Li-Co-In compound LiCoIn2 in Fm-3m by r2SCAN → density 7.57 g/cm³, energy above competing phases 135 meV/atom, cohesive energy 2.84 eV/atom, states at Fermi level 0.51 per eV per atom
iron nickel boride (FeNi3B2) in Fmm2 by r2SCAN → shear modulus 107 GPa, Young's modulus 282 GPa
MnPd4Cu3 in Im-3m by r2SCAN → formation energy -0.25 eV per atom
barium hafnium rhenium oxide (Ba3HfRe2O9) in P4/mmm by r2SCAN → density 8.97 g/cm³, cohesive energy 6.29 eV/atom
Nd2PdAs2 in P63/mmc by r2SCAN (remark: 4f moments left out) → magnetic moment 0.00 μB per atom
NaAuCO3 in Pnma by r2SCAN → formation energy -1.29 eV per atom
sodium manganese selenide (NaMnSe2) in P3m1 by r2SCAN+rVV10 → density 4.00 g/cm³, energy above competing phases 199 meV/atom, cohesive energy 3.31 eV/atom, states at Fermi level 0.36 per eV per atom
rock-salt TlCl in Fm-3m by HSEsol → volume 32.3 Å³ per atom; vs measured: TlCl (Pm-3m): volume 29.68 Å³/atom (diffraction)
lanthanum tungsten nitride (La3WN5) in P6_3mc by r2SCAN → calculated band gap 1.14 eV
Rb4C12(CN2) in P2/m by r2SCAN+rVV10 → calculated band gap 0.00 eV
sodium tantalum niobium oxide (Na2TaNbO6) in P2_1 by r2SCAN → magnetic moment 0.00 μB per atom
MnCoAs in Pnma by r2SCAN → formation energy -0.28 eV per atom
thallium copper tin sulfide (Tl2Cu2SnS4) in Ibam by r2SCAN+rVV10 → magnetic moment 0.00 μB per atom
W3MoO8 in P1, no spin by r2SCAN → shear modulus 126 GPa, Young's modulus 327 GPa
Na2CO2(C2O4) in C2/m by HSE06 → formation energy -1.45 eV per atom
RbRa2Br5 in I4/mcm by r2SCAN+rVV10 → density 5.29 g/cm³, energy above competing phases 49 meV/atom, cohesive energy 3.78 eV/atom
CsMn2SbS in Cmcm by r2SCAN+rVV10 → largest atomic moment 3.99 μB, magnetisation 0.00 T, lead of parallel spins over the best other order -389.1 meV per magnetic atom
cobalt iron fluoride (Co3Fe2F15) in C2/c, transition: Néel by r2SCAN+U fit to orders → mean-field Néel temperature by the fit to orders 548 K, Curie-Weiss temperature by the fit to orders -566 K, magnon bandwidth by the fit to orders 74 meV, magnon speed by the fit to orders 22.0 km/s
MgNbAu2 in Fm-3m by r2SCAN → volume 17.7 Å³ per atom
Ni-Pt compound Ni3Pt in P6_3/mmc by PBE → calculated band gap 0.00 eV
Cs2Ni(PO4)(OH) in Cc by r2SCAN+U (remark: the magnetic order is undecided) → magnetic moment 0.20 μB per atom
KAgO2 in P21/c by r2SCAN+rVV10 → magnetic moment 0.00 μB per atom
Mn(NH2)2 in Ibam by r2SCAN+rVV10 → volume 9.0 Å³ per atom; vs measured: Mn(NH2)2 (I41/acd): volume 9.42 Å³/atom (diffraction)
α-vanadium pentoxide by r2SCAN → volume 12.7 Å³ per atom; vs measured: volume 12.65 Å³/atom (diffraction)